barium chromium gallium oxide (BaCr<sub>2</sub>Ga<sub>2</sub>O<sub>7</sub>) [C2/c] was studied in PBE+U, where its net moment equals 0.50 μB/atom.

Within DFT (LDA), β-indium(II) selenide [P6<sub>3</sub>/mmc] is found to have a volume of 28.4 Å³/atom.

Within PET-MAD-S 1.6 (machine-learned potential), TiHfCN [P4/mmm] (-1% biaxial strain in the (001) plane) is found to have an energy relative to the unstrained cell of 4.352 meV/atom and a mean in-plane stress, positive in tension of -6.513 GPa.

TiGeO4 [Cmmm] (-1% biaxial strain in the (100) plane) was studied in PW91, where its volume equals 10.1 Å³/atom.

Within DFT-PBE, Sr3CuFe2O6 [P4/mmm] (+0.75% uniaxial strain along [100]) is found to have a density of states within about 0.4 eV of the Fermi level of 0.383 states/eV per atom, a spin polarisation near the Fermi level of -59.89 %, a largest spin moment on one atom of 3.018 μB, an energy relative to the unstrained cell of 0.405 meV/atom and a uniaxial stress, positive in tension of 1.358 GPa.

niobium tungsten vanadium oxide (NbWV<sub>2</sub>O<sub>8</sub>) [P2/m] (uniaxially strained by -1% along [100]) was studied in DFT-PBE, where its net moment equals 0.35 μB/atom.

In the lab, TlCl (Pm-3m) shows a zone-centre TO phonon of 63.7 cm⁻¹ (table mostly at 300 K). Within DFT-PBE, TlCl (thallous chloride) [F-43m] (remark: without LO-TO splitting) is found to have a top optical phonon of 97 cm-1.

VSnS4 [P3m1] (-2.25% biaxial strain in the (0001) plane, other dimensions held) was studied in PBE+D3(BJ), where its net moment equals 0.17 μB/atom.

Within SevenNet-0 (machine-learned potential), SnGeSi<sub>2</sub>O<sub>8</sub> [P2/m] (uniaxially strained by +1% along [010]) is found to have an energy relative to the unstrained cell of 1.112 meV/atom and a uniaxial stress, positive in tension of 3.687 GPa.

Within rSCAN, TiCo intermetallic [Pm-3m] (remark: not the ground state) is found to have a density of states within about 0.2 eV of the Fermi level of 0.622 states/eV per atom, a mean Fermi velocity of 4.298 10⁵ m/s, a spin polarisation near the Fermi level of 64.62 % and a largest spin moment on one atom of 1.236 μB.

potassium niobium selenide (KNbSe<sub>3</sub>) [R3m] was studied in MACE-MPA-0 (machine-learned potential) (remark: without LO-TO splitting), where its top optical phonon equals 217 cm-1.

Within PW91, ZrTaGe₂ [Immm] is found to have a density of states within about 0.4 eV of the Fermi level of 0.463 states/eV per atom.

Within DFT-PBE, SnSi2Ge3 [Imm2] (+1.2% biaxial strain in the (001) plane) is found to have a lowest optical phonon at the zone centre (negative if imaginary) of 65.75 cm⁻¹.

Within rev-vdW-DF2, ZrBr<sub>4</sub> (zirconium(IV) bromide) [P2/c] is found to have a volume of 32.4 Å³/atom.

Within DFT-PBEsol, hafnium zirconium titanium silicide (HfZrTi<sub>2</sub>Si<sub>4</sub>) [Pm] (uniaxially strained by +3% along [010]) (remark: doubtful: the k-mesh, or the interpolation on it, may be too coarse) is found to have a density of states within about 0.2 eV of the Fermi level of 0.271 states/eV per atom.

Within DFT-PBEsol, RhIr3O8 [Cmmm] is found to have a volume of 10.5 Å³/atom.

When Al0.2In0.8P (P63mc) is measured, the band gap is 1.8 eV (nanostructure, 300 K, broad cathodoluminescence peak assigned to the shell). indium aluminum phosphide (In<sub>4</sub>AlP<sub>5</sub>) [Imm2] (biaxial ε<sub>∥</sub> = -1.6%, (100) plane) was studied in HSE06@PBE, where its calculated smallest direct gap equals 1.634 eV.

Experiment gives unstrained ZrSiO4 (zircon, tetragonal, I41/amd) a highest zone-centre phonon of 1008 cm⁻¹ (Raman spectroscopy). Within DFT (LDA), ZrSiO4 [F-43m] (-0.5% biaxial strain in the (110) plane) (remark: without LO-TO splitting) is found to have a top optical phonon of 1067 cm-1.

A two-dimensional (2D) nanosheet of TiPt<sub>2</sub>S<sub>2</sub>Se<sub>4</sub> (uniaxial strain ε<sub>xx</sub> = +1%, x ∥ shortest lattice vector) was studied in DFT (LDA) (remark: doubtful), where its electron affinity equals 5.23 eV.

indium copper bromide (InCuBr<sub>3</sub>) [P2<sub>1</sub>/c] was studied in DFT-PBEsol, where its volume equals 24.6 Å³/atom.

Within DFT-PBE, lanthanum magnesium germanide (LaMgGe) [I4<sub>1</sub>md] is found to have a density of states within about 0.2 eV of the Fermi level of 0.784 states/eV per atom.

scandium indium aluminum oxide (Sc<sub>2</sub>InAlO<sub>6</sub>) [R3] was studied in DFT-PBE (remark: without LO-TO splitting), where its top optical phonon equals 639 cm-1.

Within DFT-r2SCAN, barium titanium hafnium oxide (BaTi<sub>2</sub>HfO<sub>6</sub>) [P4/mmm] (at p = 8 GPa) is found to have a density of states within about 0.2 eV of the Fermi level of 0.450 states/eV per atom.

RhCuAl<sub>2</sub> intermetallic [P4/mmm] was studied in AM05, where its calculated band gap equals 0.00 eV.